According to DFT (LDA), SiGeC2 [Pmn21] has a volume of 11 Å³ per atom.
At the HISS level, Mn2PtAg [F222] shows a volume of 17 Å³ per atom.
According to DFT-PBEsol, tetragonal Pb<sub>5</sub>MgTe<sub>3</sub>Se<sub>3</sub> [P4/mmm, no. 123] has a volume of 30 Å³ per atom.
According to DFT-HSE06, orthorhombic Sr<sub>2</sub>Ag<sub>4</sub>TeS<sub>3</sub> [Amm2, no. 38] has a volume of 23 Å³ per atom.
Measurements on Na3HoCl6 (P21/c) find a volume of 25.39 Å³/atom (293 K, diffraction). At the PET-OMat-S (machine-learned potential) level, Na3HoCl6 [P21/c] shows a volume of 26 Å³ per atom.
At the PBEsol+U level, cubic K<sub>2</sub>NiF<sub>6</sub> [Fm-3m, no. 225] shows a volume of 15 Å³ per atom.
According to DFT-r2SCAN, trigonal Ca<sub>2</sub>MgS<sub>3</sub> [P-3m1, no. 164] has a volume of 21 Å³ per atom.
According to DFT-PBEsol, hexagonal Ca<sub>2</sub>VIr<sub>3</sub> [P6<sub>3</sub>/mmc, no. 194] has a volume of 17 Å³ per atom.
Experiment gives VB (Cmcm) a volume of 9.43 Å³/atom (diffraction). According to PET-MAD-S 1.6 (machine-learned potential), monoclinic VB [P2<sub>1</sub>/m, no. 11] has a volume of 9 Å³ per atom.
According to SevenNet-l3i5 (machine-learned potential), tetragonal KHg<sub>4</sub>Bi<sub>3</sub> [P4/mmm, no. 123] has a volume of 34 Å³ per atom.
According to MACE-MPA-0 (machine-learned potential), tetragonal GdScSb [P4/nmm, no. 129] has a volume of 26 Å³ per atom.
At the MACE-MPA-0 (machine-learned potential) level, rhombohedral La<sub>2</sub>GaTe [R-3m, no. 166] shows a volume of 33 Å³ per atom.
According to PET-OMAD-S (machine-learned potential), monoclinic Au<sub>2</sub>Ag<sub>7</sub>Ga<sub>2</sub> [C2/m, no. 12] has a volume of 17 Å³ per atom.
According to DFT-r2SCAN, Na2Cu2ZrS4 [C2/m] has a volume of 18 Å³ per atom.
According to DFT-PBEsol, monoclinic Cd<sub>2</sub>SiF<sub>8</sub> [C2/m, no. 12] has a volume of 13 Å³ per atom.
In the lab, MgPbF6 (R-3) shows a volume of 13.88 Å³/atom (diffraction). At the DFT-r2SCAN level, MgPbF6 [R-3] shows a volume of 14 Å³ per atom.
According to DFT (LDA), cubic Ba<sub>3</sub>AlO [Pm-3m, no. 221] has a volume of 30 Å³ per atom.
At the r2SCAN+SOC level, MgLaPd2Ge2 [P-3m1] shows a volume of 19 Å³ per atom.
In the lab, RbInSe2 (C2/c) shows a volume of 32.77 Å³/atom (diffraction). According to DFT-PBEsol, monoclinic RbInSe<sub>2</sub> [C2/m, no. 12] has a volume of 28 Å³ per atom.
At the r2SCAN+SOC level, CaPtPdIn [F-43m] shows a volume of 19 Å³ per atom.
At the DFT-HSE06 level, CuAgZn4Al2Se8 [Cm] shows a volume of 23 Å³ per atom.
According to OFR2, orthorhombic NbZrTi<sub>2</sub>As<sub>2</sub> [Cmcm, no. 63] has a volume of 17 Å³ per atom.
At the DFT-HSE06 level, orthorhombic Li<sub>3</sub>ClI<sub>2</sub> [Imm2, no. 44] shows a volume of 28 Å³ per atom.
At the r2SCAN+SOC level, Pt2ZnGe2 [P-3m1] shows a volume of 17 Å³ per atom.
According to DFT-PBEsol, RbNaO [P4/nmm] has a volume of 18 Å³ per atom.
At the DFT-PBEsol level, orthorhombic MoReS<sub>2</sub>Te<sub>2</sub> [Imm2, no. 44] shows a volume of 21 Å³ per atom.
At the r2SCAN+D3(BJ) level, tetragonal Mg<sub>4</sub>NbRh<sub>5</sub> [P4/mmm, no. 123] shows a volume of 15 Å³ per atom.
At the DFT-PBEsol level, hexagonal MgPt<sub>2</sub>Ga [P6<sub>3</sub>/mmc, no. 194] shows a volume of 16 Å³ per atom.
At the DFT (LDA) level, monoclinic TiSTe [P2/m, no. 10] shows a volume of 21 Å³ per atom.
At the r2SCAN+rVV10 level, tetragonal RuPtNi<sub>2</sub>Al<sub>4</sub> [P4mm, no. 99] shows a volume of 13 Å³ per atom.
According to DFT-PBEsol, NbCo2Ni [R-3m] has a volume of 12 Å³ per atom.
At the r2SCAN+rVV10 level, tetragonal V<sub>8</sub>MoW<sub>3</sub>Ni<sub>4</sub> [I4/mmm, no. 139] shows a volume of 13 Å³ per atom.